First-principles data

[PET-OMat-S (machine-learned potential)] WSi2 in Pnma, +1.6% biaxial strain in the (001) plane: volume = 14.7 Å³ per atom [measured: unstrained WSi2 (I4/mmm): volume = 13.48 Å³/atom (diffraction)]
[rev-vdW-DF2] GaBr2 in C2/m, under 1.5 GPa: volume = 29.3 Å³ per atom
[MACE-MPA-0 (machine-learned potential)] Hf6PtAl2 in P-62m: volume = 20.0 Å³ per atom
[r²SCAN] NaScTe2 in P63/mmc: volume = 29.4 Å³ per atom